Formula & Symmetry & System & Method & Remark & Calculated E_gap [eV] & measured \\
\hline
ordered CdSe0.8Te0.2 & R3m, #160 & - & vdW-DF3-opt1 & - & 0.00 & CdSe0.8Te0.2 (alloy, P63mc): band gap = 1.56 eV (film, optical absorption) \\
HfW4Se5Te5 & P3m1 & - & SCAN+rVV10 & - & 0.00 & - \\
ordered In0.6Al0.4Sb0.4As0.6 & Imm2, #44 & under biaxial strain of +3% in the (010) plane & r²SCAN & doubtful: the gap is so narrow that the bands may be crossed or inverted & 0.07 & - \\
RuO4 & C2/c, #15 & - & HSE06+D3(BJ) & - & 3.50 & - \\
C6F8O4 & P-1 & +3% uniaxial strain along [100], other dimensions held & HSE06+D3 & - & 4.48 & - \\
ordered ZrS0.5Se1.25Te0.25 & P3m1, #156 & under biaxial strain of -1.5% in the (0001) plane & SOGGA & - & 0.00 & - \\
VTaMoIr & F-43m, #216 & - & HSE & - & 0.00 & - \\
Ca5Bi2O2 & P4/mmm & +2.4% biaxial strain in the (001) plane & evGW0@r2SCAN & - & 2.37 & - \\
ordered BaI1.5Br0.5 & P-3m1, #164 & - & HSE & - & 3.61 & - \\
1T-TiTe2 & P-3m1 & +1% uniaxial strain along [11-20], other dimensions held & PBEsol+DMFT & - & 0.00 & unstrained TiTe2 (P-3m1): band gap = 0 eV (metallic, no gap) \\
CO2 & Pa-3, #205 & under 0.5 GPa pressure & HSE06+D3 & - & 8.63 & - \\
SbNS2F6 & C2/m & at 4 GPa & rev-vdW-DF2 & - & 2.19 & - \\
Ca2LaInS4 & P2/m, #10 & - & HSE & - & 0.44 & - \\
RhZn2Ga & P2_1/m, #11 & under biaxial strain of -0.5% in the (001) plane & GGA-PBEsol & - & 0.00 & - \\
tetragonal Cr2B & - & under biaxial strain of -1% in the (001) plane & r²SCAN & - & 0.00 & unstrained Cr2B (tetragonal, I4/mcm): band gap = 0 eV (metallic, no gap) \\
C5H5Br5 & P2_1/c, #14 & under 4 GPa pressure & rVV10 & - & 3.09 & - \\
Ta2WGe2 & P4/mbm, #127 & +3% biaxial strain parallel to (001), zero out-of-plane strain & LDA (VWN) & - & 0.00 & - \\
HoSb2O4Cl & P4/mmm & - & r²SCAN & - & 1.15 & - \\
zinc-blende GaN & F-43m, #216 & under uniaxial strain of +0.8% in the [110] direction & r²SCAN & - & 2.07 & unstrained GaN (zincblende, F-43m): band gap = 3.3 eV (0 K) \\
Zn3TlFeO6 & R3m, #160 & - & GGA-PBEsol & - & 0.00 & - \\
CsBe4As3 & P4/mmm, #123 & +3% axial strain along [001] at fixed cross-section & r²SCAN & - & 0.88 & - \\
W3Mo2Ru3 & Pm & at 10 GPa & GGA-PBEsol & - & 0.00 & - \\
V4CdO10 & Amm2, #38 & under uniaxial strain of +1.5% in the [001] direction & GGA-PBEsol & - & 0.00 & - \\
Hf15Co & Cmmm & - & r²SCAN & - & 0.00 & - \\